Simulation summary

1. LuInCl6 [C2/c, No. 15]: rev-vdW-DF2 volume 27.4 Å³ per atom
2. WAg2Ni2 [C2/m, No. 12], ε_biax = -3% in the (001) plane: DFT-r2SCAN volume 14.4 Å³ per atom
3. NiAlCl6 [C2/m, No. 12], ε_biax = +3% in the (100) plane: r²SCAN+rVV10 volume 22.2 Å³ per atom
4. CaTi2O4 [Cmcm, No. 63], ε_biax = +0.5% in the (001) plane: PET-MAD-S 1.6 (machine-learned potential) volume 10.8 Å³ per atom [experiment: unstrained CaTi2O4 (Cmcm): volume = 10.87 Å³/atom (diffraction)]
5. AsOFCl2 [P21/c, No. 14], external pressure of 1 GPa: r²SCAN+D3(BJ) volume 20.7 Å³ per atom
6. CsSnI2Br [Pmmm, No. 47], initial space group P21/m: MACE-MPA-0 (machine-learned potential) volume 45.6 Å³ per atom
7. TiSe [Pnma, No. 62], [001] axis strained uniaxially by -0.8%: DFT-r2SCAN volume 17.5 Å³ per atom [experiment: unstrained TiSe (Pnma): volume = 17.56 Å³/atom (diffraction)]
8. MnFe2Pt2Ni5 [P4/mmm], +1% uniaxial strain along [100]: CHGNet 0.3.0 (machine-learned potential) volume 12.3 Å³ per atom
9. CdAl4P4Se [R3m, No. 160]: PET-OMat-S (machine-learned potential) volume 22.3 Å³ per atom
10. RuNi3GeSi3 [R3, No. 146]: DFT-PBEsol volume 11.8 Å³ per atom
11. bcc Nb, ε_biax = +0.8% in the (110) plane: GFN1-xTB (tight binding) volume 19.3 Å³ per atom [experiment: unstrained Nb (Im-3m): volume = 18.07 Å³/atom (diffraction)]
12. AgSb2F12 [P-1, No. 2], ε_biax = -1.6% in the (001) plane: rVV10 volume 14.2 Å³ per atom [experiment: unstrained AgSb2F12 (P-1): volume = 14.65 Å³/atom (diffraction)]